- CoNi3Te4O4 (I4mm): GGA-PBEsol computed band gap 0.00 eV
- BiTeF (P3m1): vdW-DF3-opt2 volume 25.0 Å³ per atom
- zirconium orthogermanate (ZrGeO4) (C2/m): TM hole mass (harmonic mean over directions) 2.405 m_e
- Nb2RuCo (P4/mmm): PET-OMat-S (machine-learned potential) shear modulus (Hill average) 39.25 GPa, Young's modulus (Hill average) 110.5 GPa, elastic constant C11 237.2 GPa, elastic constant C12 152.6 GPa, elastic constant C13 197.0 GPa, elastic constant C33 256.5 GPa
- LiNbO3-type ZnGeO3 (R3c): rigid-ion Morse (force field) volume 9.4 Å³ per atom
- Ca4Cu3AuGa2 (Cm), +2% biaxial strain parallel to (001), zero out-of-plane strain: GGA-PBEsol lowest optical phonon at the zone centre (negative if imaginary) 57.83 cm⁻¹
- Mg2Al2O5 (Ima2): r2SCAN meta-GGA mean electron effective mass 0.38 electron masses
- KAgZrF6 (P312), at 5 GPa: GGA-PBEsol (remark: without LO-TO splitting) highest zone-center phonon frequency 583 cm⁻¹
- Si4C3Ge (P-43m): PBEsol+D3(BJ) (remark: doubtful: the k-mesh, or the interpolation on it, may be too coarse) density of states within about 0.2 eV of the Fermi level 0.152 states/eV per atom
- Cu2InGaS4 (I-4), [001], [110] shear strain component = +5.4%: HISS computed band gap 2.29 eV
- Ga2AlN3 (Imm2), +2% biaxial strain in the (001) plane, other dimensions held: GGA-PBEsol energy relative to the unstrained cell 11.13 meV/atom, mean in-plane stress, positive in tension 7.864 GPa
- Fe3Al (Fm-3m), +3.6% biaxial strain in the (111) plane: HSE06 hybrid DFT net magnetic moment 2.08 μB per atom [experiment: unstrained Fe3Al (Fm-3m): saturation moment per atom = 1.3 μB]
- TiNbVBi (I4/mmm): r2SCAN meta-GGA density 9.155 g/cm³, mean distance to the nearest neighbour 2.794 Å, lattice constant a 4.928 Å, lattice constant c 11.97 Å, mean distance from Ti to its 14 nearest neighbours 3.070 Å, mean distance from Nb to its 14 nearest neighbours 3.073 Å
- Mo5W4 (P-3m1): HSE06 hybrid DFT volume 15.6 Å³ per atom
- ScZrZnCd (I4/mmm), using the YZrZnCd cell parameters: PET-MAD-S 1.6 (machine-learned potential) lowest optical phonon at the zone centre (negative if imaginary) 63.89 cm⁻¹
- LaCo2Al (R-3m): HSE12s volume 21.7 Å³ per atom
- MgBi2O6 (P-31m): GGA-PBEsol (remark: without LO-TO splitting) highest zone-center phonon frequency 550 cm⁻¹
- PtPN (P2_13): rSCAN (remark: doubtful: it includes the strain energy of another functional's geometry) energy of mixing from PtN2 and PtP2 in the Pa-3 structure -155.7 meV/atom
- AgAl (P2_13): EAM (force field) volume 17.5 Å³ per atom [experiment: AgAl (R-3m): volume = 17.18 Å³/atom (diffraction)]
- strontium pyrotantalate (Sr2Ta2O7) (Cmcm), [100], [001] shear strain component = +3.38%: GLLB-SC computed band gap 5.18 eV [experiment: unstrained Sr2Ta2O7 (Cmcm): band gap = 4.5 eV]
- CsLiMgS2 (I-4m2): LAK formation energy -1.64 eV per atom
- NbWS3Se (P3m1): PBEsol+DMFT largest lasting moment of a d shell in the paramagnet 0.232 μB, largest instantaneous moment of a d shell 1.699 μB, mass enhancement of the quasiparticles 1.137
- rock salt stannous telluride (Fm-3m), uniaxially strained by -2.25% along [001]: PET-MAD-S 1.6 (machine-learned potential) volume 31.9 Å³ per atom [experiment: unstrained SnTe (Fm-3m): volume = 31.11 Å³/atom (diffraction)]
- AuRhIn2 (P4/mmm), using the IrRhIn2 cell parameters: optB86b-vdW density of states within about 0.2 eV of the Fermi level 0.399 states/eV per atom, mean Fermi velocity 7.508 10⁵ m/s